## AsBa2O6Ta [Fm-3m]
MACE-MPA-0 (machine-learned potential) results
volume: 14.7 Å³/atom

## barium calcium titanium oxide (BaCaTi2O6) [Imm2]
CHGNet 0.3.0 (machine-learned potential) results
volume: 13.0 Å³/atom

## gallium sulfide (Ga2S3) [Imm2]
SCAN results
volume: 21.7 Å³/atom
experimental value: Ga2S3 (Cc): volume 21.34 Å³/atom (294 K, diffraction)

## 2H-Se2W
PBE+D3(BJ) results
volume: 19.8 Å³/atom
experimental value: volume 20.26 Å³/atom (diffraction)

## scandium gallium nitride (ScGaN2) [R-3m], (10-10) in-plane biaxial strain of -0.5%
PET-OMat-S (machine-learned potential) results
volume: 10.6 Å³/atom

## CuIn4GaS8 [F-43m], +1% biaxial strain in the (111) plane
PET-OMAD-S (machine-learned potential) results
volume: 21.1 Å³/atom

## PtVCSn [P3m1], at 12 GPa
DFT (PBE) results
volume: 15.7 Å³/atom

## 51R-CSi [R3m], (0001) in-plane biaxial strain of +0.5%
EDIP (force field) results
volume: 10.5 Å³/atom
experimental value: unstrained CSi (51-layer polytype, R3m): volume 10.34 Å³/atom (diffraction)

## Ni-In-Al compound Ni4In3Al3 [P2/m], -1.2% uniaxial strain parallel to [100]
MACE-MPA-0 (machine-learned potential) results
volume: 15.9 Å³/atom

## Ge2Sc2Te5 [P-3m1], P-3m1 ordering, 14% unlike pairs
rev-vdW-DF2 results
volume: 28.6 Å³/atom

## Ga3AsSb2 [I-4m2]
PET-OMat-S+D3(BJ) (machine-learned potential) results
volume: 26.8 Å³/atom

## La3Sc3Tl2C2 [P-4m2], -3% biaxial strain in the (001) plane
DFT (PBEsol) results
volume: 21.7 Å³/atom